When CsErZnSe3 (Cmcm) is measured, the optical gap is 2.56 eV (for the face normal to the 10.9 Å axis, at an unstated temperature, by optical absorption, on a single crystal). When CsErZnSe3 (#63) is calculated with HSEsol (remark: 4f levels left out), the calculated smallest direct band-gap energy Eg,dir is 3.06 eV and the calculated E_gap with SO coupling is 2.85 eV.

When Pm2O3 (Ia-3) is calculated with HSE06 hybrid DFT (remark: 4f levels left out), the calculated smallest direct band-gap energy Eg,dir is 5.26 eV.

We ran HSE06 hybrid DFT on FeNbTe3 (#11) and found that its calculated smallest direct band-gap energy Eg,dir is 0.46 eV.

We ran HSE06 hybrid DFT on Cs2HfCl4F2 (#12) and found that its calculated smallest direct band-gap energy Eg,dir is 5.71 eV.

We ran HSE06 hybrid DFT on CaWO4 (I41/a) and found that its calculated smallest direct band-gap energy Eg,dir is 5.68 eV.

When MgHgCd2S4 (#121) is calculated with HSE06 hybrid DFT, the calculated smallest direct band-gap energy Eg,dir is 2.17 eV.

We ran HSE06 hybrid DFT on ScTe5 (#2) and found that its calculated smallest direct band-gap energy Eg,dir is 0.94 eV, its density is 5.43 g/cm³ and its ΔE vs. competing phases is 177 meV per atom.

When MgScAlO4 (#160) is calculated with r2SCAN meta-GGA, the calculated smallest direct band-gap energy Eg,dir is 5.14 eV.

When Cr4SiS8 (#216) is calculated with HSE06 hybrid DFT, the calculated smallest direct band-gap energy Eg,dir is 1.79 eV.

We ran HSE06 hybrid DFT on Cd3TeSe2 (#43) and found that its calculated smallest direct band-gap energy Eg,dir is 1.44 eV.

We ran HSE06 hybrid DFT on Zr3SnO8 (#2) and found that its calculated smallest direct band-gap energy Eg,dir is 4.92 eV.

Experiment gives Li2MnO3 (C2/m) a band gap of 2.17 eV (powder, diffuse reflectance). We ran HSE06 hybrid DFT on monoclinic Li2MnO3 and found that its calculated smallest direct band-gap energy Eg,dir is 4.21 eV.

Measurements on MoSe2 (P63/mmc) find a smallest direct gap of 1.69 eV (2H, single crystal, 77 K, A exciton series limit, E perpendicular to c, exciton absorption series). When 2H-molybdenum diselenide is calculated with HSE06 hybrid DFT, the calculated smallest direct band-gap energy Eg,dir is 1.87 eV.

Experiment gives AgAlTe2 (I-42d) a band gap of 2.27 eV (chalcopyrite, direct) and a band gap of 2.35 eV (chalcopyrite). When chalcopyrite silver aluminum telluride is calculated with HSE06+D3, the calculated smallest direct band-gap energy Eg,dir is 2.31 eV, the calculated E_gap with SO coupling is 2.11 eV, the density is 5.54 g/cm³ and the ΔE vs. competing phases is -28 meV per atom.

When Cu2MgSiTe4 (I-42m) is calculated with HSE06 hybrid DFT, the calculated smallest direct band-gap energy Eg,dir is 1.62 eV.

In the lab, BeAl2O4 (Pnma) shows a band gap of 9.0 eV (single crystal, 300 K, estimate from VUV reflection and luminescence excitation spectra). When BeAl2O4 (beryllium aluminate) (#62) is calculated with HSE06 hybrid DFT, the calculated smallest direct band-gap energy Eg,dir is 8.34 eV.